Computed values

CrMo2O6 [P42/mnm] was studied in r2SCAN+U, where its atomic volume equals 10.9 Å³ per atom.
RbLa4InSb2Te2 [R-3m] was studied in r2SCAN+rVV10, where its atomic volume equals 37.1 Å³ per atom.
pyrochlore bismuth platinate was studied in r²SCAN, where its atomic volume equals 12.9 Å³ per atom. When Bi2Pt2O7 (Fd-3m) is measured, the volume is 12.68 Å³/atom (diffraction).
Within r2SCANh, Sr16Bi7PdPtSc7O48 [P1] is found to have an atomic volume of 13.5 Å³ per atom.
Within r2SCAN+rVV10, gallium arsenide [P31m] is found to have an atomic volume of 23.1 Å³ per atom. As measured, GaAs (F-43m) has a volume of 22.59 Å³/atom (diffraction).
Within r2SCAN+U, (H3O)PbFe5(HSO4)6(SO4)6 [P1] is found to have an atomic volume of 12.5 Å³ per atom.
Within r²SCAN, K2Au3Te3 [P63/mcm] is found to have an atomic volume of 35.2 Å³ per atom.
Within PBEsol, Ac3Cu4Si4 [Immm] is found to have an atomic volume of 20.1 Å³ per atom.
CaNd2Ga2O7 [Cmc21] was studied in r²SCAN, where its atomic volume equals 12.3 Å³ per atom.
Within r2SCANh, Bi4GaGe4O14(AsO4) [P1] is found to have an atomic volume of 14.9 Å³ per atom.
Sr5ZnSn2N2 [P4/mmm] was studied in r²SCAN, where its atomic volume equals 26.3 Å³ per atom.
K3NaFeWO8 [P3m1] was studied in r2SCAN+U, where its atomic volume equals 16.4 Å³ per atom.
Within r2SCAN+rVV10, Ra3In4Se5 [P-3m1] is found to have an atomic volume of 33.5 Å³ per atom.
HfSi2N4 [Pnma] was studied in r²SCAN, where its atomic volume equals 8.7 Å³ per atom.
Within HSE06, tantala [Fm-3m] is found to have an atomic volume of 23.6 Å³ per atom. As measured, Ta2O5 (Pmmm) has a volume of 12.73 Å³/atom (diffraction).
MgZn5O6 [P31m] was studied in HSE06, where its atomic volume equals 11.9 Å³ per atom.
MgAl2Si10O24 [P1] was studied in r²SCAN, where its atomic volume equals 18.1 Å³ per atom.
Ba6OSe2F6 [P-31m] was studied in r²SCAN, where its atomic volume equals 24.5 Å³ per atom.
Li2AgNbSi4O12 [P21] was studied in r²SCAN, where its atomic volume equals 11.4 Å³ per atom.
LiCdGaS3 [Cc] was studied in r2SCAN+rVV10, where its atomic volume equals 21.4 Å³ per atom.
SrCaHg2O4 [R-3m] was studied in r²SCAN, where its atomic volume equals 18.7 Å³ per atom.
V3B7 [R-3m] (non-spin-polarized) was studied in r²SCAN, where its atomic volume equals 7.8 Å³ per atom.
tungsten tetrafluoride [P-1] was studied in r²SCAN, where its atomic volume equals 13.5 Å³ per atom.
Within r²SCAN, WIr2 [Pbcm] is found to have an atomic volume of 14.7 Å³ per atom.
Within r2SCAN+U+rVV10, VWO5 [P4/n] is found to have an atomic volume of 12.9 Å³ per atom.
Within PBEsol, Pd5Au4Sn [Cmmm] is found to have an atomic volume of 15.9 Å³ per atom.
C15 ZrFe2 [Fd-3m] was studied in r²SCAN, where its atomic volume equals 14.9 Å³ per atom. When ZrFe2 (Fd-3m) is measured, the volume is 14.83 Å³/atom (diffraction).
Sc3Mn4Fe14In4Sn14 [Amm2] was studied in r²SCAN, where its atomic volume equals 17.4 Å³ per atom.
Within r2SCAN+rVV10, NaZn4Ga [P-6m2] is found to have an atomic volume of 17.0 Å³ per atom.
Ca12Te4O25 [P1] was studied in r²SCAN, where its atomic volume equals 13.9 Å³ per atom.
Cs2NaYH6 [Fm-3m] was studied in HSE06, where its atomic volume equals 20.0 Å³ per atom.
bismuth orthoborate [P21/c] was studied in r²SCAN, where its atomic volume equals 13.1 Å³ per atom. In the lab, BiBO3 (P21/c) shows a volume of 13.07 Å³/atom (diffraction).